Computed values

compound; symmetry; system; experimental value; method; remark; result
HfO4Zr; P21; -3.6% biaxial strain in the (001) plane; -; DFT-PBEsol; -; volume 11.1 Å³/atom
Sn2CO6; C222; at 12 GPa; -; HSE06@PBE; -; calculated smallest direct gap 3.152 eV
pyrochlore La2Ti2O7; Fd-3m; +1% uniaxial strain along [110]; unstrained La2Ti2O7 (P21): volume 12.65 Å³/atom (diffraction); DFT (LDA); -; volume 12.5 Å³/atom
CuLaO4Sr; I4mm; -; -; MACE-MPA-0 (machine-learned potential); -; formation energy -2.39 eV/atom
InBiPBr; -; sheet; -; DFT-PBEsol; -; lowest optical phonon at the zone centre (negative if imaginary) 61.52 cm⁻¹
fluorite-type CoSi2; -; +1.6% biaxial strain in the (001) plane; -; PET-MAD-S 1.6 (machine-learned potential); -; "energy relative to the unstrained cell 3.025 meV/atom; mean in-plane stress, positive in tension 2.848 GPa"
AsRh4Sb; R-3m; -; -; DFT-PBEsol; -; formation energy -0.34 eV/atom
rutile O2V; P42/mnm; -1.2% uniaxial strain along [001]; -; DFT-PBE; -; magnetic moment 0.33 μB/atom
O4SiSn; P-421m; on the lattice of SnGeO4; -; DFT (LDA); -; electron effective mass 0.23 m_e
TaWTi2N4; P3m1; -; -; vdW-DF-cx; -; density of states within about 0.4 eV of the Fermi level 0.398 states/eV per atom
S2Zr; P-3m1; -; -; DFT (LDA); doubtful: it includes the strain energy of another functional's geometry; energy relative to the P21/c structure 8.35 meV/atom
Ge2HfO8Zr; P422; +2.4% biaxial strain in the (001) plane, other dimensions held; -; HSE06@PBE; -; calculated band gap 5.53 eV
AlGaIn2O6; P-6m2; -2.25% biaxial strain in the (0001) plane; -; DFT-r2SCAN; -; electron effective mass 0.28 m_e
BiCd3P; Cmme; -; -; DFT-PBE; doubtful; density of states within about 0.2 eV of the Fermi level 0.323 states/eV per atom
AlBaGeH; P3m1; -2.25% uniaxial strain along [0001]; unstrained AlBaGeH (P3m1): volume 21.32 Å³/atom (300 K, diffraction); DFT-PBEsol; -; volume 20.3 Å³/atom
O6PbSrTi2; Fm-3m; -; -; SevenNet-0 (machine-learned potential); without LO-TO splitting; highest zone-center phonon 784 cm-1
wurtzite InSb; P63mc; +3.6% uniaxial strain along [11-20], other dimensions held; -; DFT-PBE; -; lowest optical phonon at the zone centre (negative if imaginary) 30.49 cm⁻¹
MoSi2Zr; Pmm2; on the lattice of TiMoSi2; -; SCAN; -; "density of states within about 0.2 eV of the Fermi level 0.385 states/eV per atom; mean Fermi velocity 6.438 10⁵ m/s"
Ge4S2Se3Sn; R3m; +2% biaxial strain in the (10-10) plane; -; PET-OMat-S (machine-learned potential); -; volume 24.3 Å³/atom
rock-salt HfN; Fm-3m; -; volume 11.53 Å³/atom (diffraction); DFT-PBEsol; -; volume 11.4 Å³/atom
AgNaO; P4/mmm; -; -; DFT-PBE; doubtful; density of states within about 0.2 eV of the Fermi level 0.086 states/eV per atom
cinnabar-type HgTe; -; -; HgTe (F-43m): volume 33.50 Å³/atom (diffraction); DFT-PBEsol; -; volume 29.9 Å³/atom
PX-phase O3PbTi; -; +2% uniaxial strain along [110]; unstrained O3PbTi (I4/m): volume 14.65 Å³/atom (293 K, diffraction); MACE-MPA-0 (machine-learned potential); -; volume 15.6 Å³/atom
Ag3Cu3Sn2; P4mm; -; -; PET-OMAD-S (machine-learned potential); -; lowest optical phonon at the zone centre (negative if imaginary) 42.85 cm⁻¹